Simulation summary

crystal	space group	case	method	volume [Å^3/atom]	observed
ruthenium tetraboride	Pnnm, No. 58	-1.2% uniaxial strain along [100]	DFT (PBE)	8.2	-
sidorenkite (Na₃MnCPO₇)	-	-1.6% uniaxial strain along [010]	DFT (PBEsol)	11.9	unstrained Na3MnCPO7 (P21/m): volume 12.01 Å³/atom (300 K, diffraction)
WMo₂VTe₈	Pm, No. 6	+1.2% biaxial strain in the (001) plane	r2SCAN+rVV10	25.6	-
C54-titanium disilicide	-	+0.75% biaxial strain in the (001) plane	DFT (PBE)	14.3	unstrained TiSi2 (Fddd): volume 14.14 Å³/atom (diffraction)
Na₅LiS₆	Amm2, No. 38	-0.75% biaxial strain in the (001) plane	DFT (PBE)	21.8	-
Al₅InN₆	P31m, No. 157	-3% biaxial strain in the (0001) plane	PET-OMAD-S (machine-learned potential)	10.7	-
HfVTi₂O₈	Cmm2, No. 35	-1% biaxial strain in the (100) plane	DFT (PBEsol)	10.6	-
LiAg₇	Fm-3m, No. 225	-	PET-OMAD-S (machine-learned potential)	16.3	-
Ta3Nb3C2N4	Cm	at 7.5 GPa	DFT (PBEsol)	10.4	-
M'-yttrium tantalate	-	-3.6% biaxial strain in the (001) plane	DFT (PBEsol)	11.5	unstrained YTaO4 (P2/c): volume 12.21 Å³/atom (diffraction)
ZnAl2	P-3m1	-	DFT (LDA)	15.2	-
TiAlN2	P3m1	-	DFT (PBEsol)	11.2	-